Computed values

Q: What does GGA-PBEsol give for fcc copper?
A: The volume per atom is 11.3 Å³/atom.
In the lab, it shows a volume of 11.60 Å³/atom (diffraction).

Task: estimate the r²SCAN result for tetragonal InSr4Zn (P4/mmm) (+2.4% axial strain along [001] at fixed cross-section).
Answer: lowest Γ-point phonon frequency excluding acoustic modes (imaginary reported as negative) 30.91 1/cm

Q: What does AM05 give for tetragonal Ge2PbSi5 (I-42m) (remark: without LO-TO splitting)?
A: The highest-frequency Γ mode without LO–TO splitting is 478 1/cm.

Task: estimate the MEAM (force field) result for cubic columbium (Im-3m) (under uniaxial strain of +0.75% in the [001] direction).
Answer: volume per atom 18.0 Å³/atom
In the lab, unstrained Nb (Im-3m) shows a volume of 18.56 Å³/atom (diffraction).